DFT results

Compound, Symmetry, System, Method, Remark, Result, experimental value
ZrNbRe2, "P4/mmm, No. 123", -, r²SCAN, -, lowest optical phonon at the zone centre (negative if imaginary) 125.7 cm⁻¹, -
Zr3CoNi2Si3, P-62m, -, PET-OMat-S (machine-learned potential), without LO-TO splitting, top optical phonon 319 cm-1, -
alpha-LiIO3, -, -0.8% biaxial strain in the (0001) plane, PBEsol, -, "energy relative to the unstrained cell 0.898 meV/atom; mean in-plane stress, positive in tension -1.046 GPa", -
Hf2AlSi2, Immm, -, r²SCAN, -, "density of states within about 0.2 eV of the Fermi level 0.388 states/eV per atom; Drude plasma energy (mean over directions) 4.444 eV; resistivity times mean free path, ρλ (mean over directions) 15.47 10⁻¹⁶ Ω m²", -
AgAlSTe, "Cc, No. 9", -, r²SCAN, -, mean distance from Al to its 2 nearest neighbours 2.282 Å, -
PdCoO2 delafossite, -, +1.2% shear strain between [11-20] and [0001], PBEsol, -, electron-phonon coupling constant λ 0.053; electrons' mean free path at 300 K 48.03 nm, -
Li2LuO6Br, R-3, at 8 GPa, LDA, -, mean electronic relative permittivity 4.496; long-wavelength refractive index (mean over directions) 2.120; birefringence (extraordinary less ordinary index) 0.073, -
NbOsBi, "F-43m, No. 216", -, r²SCAN, -, mean electron mass 0.33 m_e, -
Ba2Ag2SeTeCl2, "P4mm, No. 99", -, PBEsol, -, lowest optical phonon at the zone centre (negative if imaginary) 13.78 cm⁻¹; mean electronic relative permittivity 6.692; long-wavelength refractive index (mean over directions) 2.587, -
Cu, Fm-3m, +2% uniaxial strain along [110], MS-PBEl, -, "density of states within about 0.2 eV of the Fermi level 0.297 states/eV per atom; mean Fermi velocity 10.96 10⁵ m/s; energy relative to the unstrained cell 1.437 meV/atom; uniaxial stress, positive in tension 2.478 GPa", -
ordered In0.75Al0.25P0.5As0.5, "P3m1, No. 156", -3% uniaxial strain along [1-100], HSE06, -, calculated band gap 0.99 eV, -
TcAgF6, "R-3, No. 148", -, PBEsol, -, elastic constant C33 27.30 GPa; elastic constant C44 11.92 GPa; Poisson's ratio (Hill average) 0.275; longitudinal speed of sound in a polycrystal 2.250 km/s; transverse speed of sound in a polycrystal 1.253 km/s; elastic Debye temperature 168.6 K, -
SnCd4Se5, I-4, -, PBEsol, -, mean electron mass 0.90 m_e, -
Sc3GeTe2, "Immm, No. 71", -, WC, doubtful: it includes the strain energy of another functional's geometry, energy of formation -1.13 eV/atom, -
ZnCuSb2, Amm2, -, r²SCAN+SOC, -, volume 22.2 Å³/atom, -
BaTe, "Pm-3m, No. 221", -1.5% biaxial strain in the (001) plane, mBJ, -, calculated smallest direct gap 1.703 eV, -
L12 Fe3Pt, Pm-3m, +2.4% biaxial strain in the (110) plane, HSE06, -, calculated band gap 0.00 eV, -
Mg2NiAu4, I4/mmm, -, r²SCAN, -, volume 17.3 Å³/atom, -
NbSiAs, P4/nmm, -3% biaxial strain in the (110) plane, MACE-MPA-0 (machine-learned potential), -, volume 15.8 Å³/atom, unstrained NbSiAs (P4/nmm): volume = 16.04 Å³/atom (diffraction)
AgGaSTe, "I2_12_12_1, No. 24", -, HSE06, -, density 5.375 g/cm³; mean distance to the nearest neighbour 2.473 Å; lattice constant a 5.919 Å; lattice constant b 6.290 Å; lattice constant c 11.19 Å; mean distance from S to its 4 nearest neighbours 2.484 Å, -
MgScV2N, P4/mmm, -, PBEsol, -, lowest optical phonon at the zone centre (negative if imaginary) 149.5 cm⁻¹, -
AuHg2AlS4, "I-42m, No. 121", on the lattice of AgHg2AlS4, r²SCAN, without LO-TO splitting, top optical phonon 412 cm-1, -
ordered Hg0.25Zn0.75S, "R3m, No. 160", -, PBEsol, doubtful, mean electronic relative permittivity 7.133; long-wavelength refractive index (mean over directions) 2.671, -
B4As3P, "Cm, No. 8", -, HSE06, -, highest zone-centre vibration of the computed cell 761.9 cm⁻¹; energy of mixing from BAs and BP in the P63mc structure 13.13 meV/atom, -
K2Li2SeTe, P4mm, -1.2% uniaxial strain along [110], HISS, -, calculated band gap 3.60 eV, -
FeIn, Cmmm, -, SOGGA11, -, density of states within about 0.4 eV of the Fermi level 0.866 states/eV per atom; spin polarisation near the Fermi level -45.76 %; largest spin moment on one atom 2.102 μB, -
Mg3Cu4Al, "P4/mmm, No. 123", -, HSE06, -, density of states within about 0.2 eV of the Fermi level 0.220 states/eV per atom, -
L21 MnCo2Si, -, -, r²SCAN, -, lowest optical phonon at the zone centre (negative if imaginary) 274.4 cm⁻¹, -
Ti2ZrNi, "P4/mmm, No. 123", -, HSE06, -, elastic Debye temperature 400.9 K, -
LaPt2Ga, "R-3m, No. 166", -, PET-OMAD-S (machine-learned potential), -, volume 20.6 Å³/atom, -
ordered Ta0.2Nb0.8N, "Amm2, No. 38", -, r²SCAN+SOC, -, volume 10.8 Å³/atom, -
LuZnPO, "R-3m, No. 166", -2.4% uniaxial strain along [1-100], r²SCAN, -, "energy relative to the unstrained cell 4.873 meV/atom; uniaxial stress, positive in tension -4.138 GPa", -